Calculated properties

compound & symmetry & system & lab value & theory & calculated VBM–CBM gap [eV] \\
\hline
AlHfNiPd(11-20) & #187 & 10.4-Å-thick slab & - & LDA & 0.00 \\
CoNi2Pt2Si4 & #156 & - & - & r2SCAN+rVV10 & 0.00 \\
Ge2Ni2Zr(100) & #129 & 5.7-Å-thick slab & - & HSE06 & 0.00 \\
Ca2InIr2(100) & #127 & 13.7-Å-thick slab & - & HSE12s & 0.00 \\
C40 titanium disilicide(0001) & - & 4.4-Å-thick slab & bulk TiSi2 (face-centred orthorhombic, Fddd): band gap 0 eV (a metal, no gap) & r2SCAN & 0.00 \\
zinc-blende iron mononitride & - & - & - & PBEsol+DMFT & 0.00 \\
CoNi4RhSi6 & #139 & - & - & PBEsol & 0.00 \\
S2Se2SnTa & #2 & - & - & vdW-DF2 & 0.00 \\
CdSe3TeZn3 & #160 & - & - & HSE06 & 1.76 \\
Rh2Sc7Se2 & - & (010) surface slab, ca. 14 Å thick, in the ordered crystal's own setting, outermost Rh sites occupied by Ir & - & HSE06 & 0.00 \\
Ca2O4V(010) & #55 & 9.2-Å-thick slab & - & PBEsol+DMFT & 1.08 \\
CoRu3Sc4(100) & #139 & 6.7-Å-thick slab & - & HSE03 & 0.00 \\
Cl2S2U & #166 & - & - & r2SCAN+D3(BJ) & 0.86 \\
Ti2PdCu2 & P4/nmm & (110) surface, 6.7 Å film & - & HSE06 & 0.00 \\
Al5As2P2Sb(010) & #8 & 4.0-Å-thick slab & - & PBEsol & 1.82 \\
Bi4PdRh & #123 & - & - & HSE06 & 0.00 \\
Fe2Mn2NiPd3 & #22 & - & - & r2SCAN & 0.00 \\
InRuSc & #107 & - & - & PBEsol+DMFT & 0.00 \\
CuPd8 & #139 & - & - & HISS & 0.00 \\
CaPb2Te3(010) & #71 & 6.4-Å-thick slab & - & HSE12 & 2.13 \\
Ag2Bi2Sr(100) & #129 & 7.1-Å-thick slab & - & HSE06 & 0.00 \\
D019 InNi3(0001) & - & 8.3-Å-thick slab & bulk InNi3 (P63/mmc): band gap 0 eV (a metal, no gap) & HSE12s & 0.00 \\
potassium manganate(VII) & - & (001) surface slab, ≈11 Å thick, O → S substitution at the outermost O sites & - & HSE06 & 1.52 \\
Mo4Nb(101) & #87 & 8.6-Å-thick slab & - & PBEsol & 0.00 \\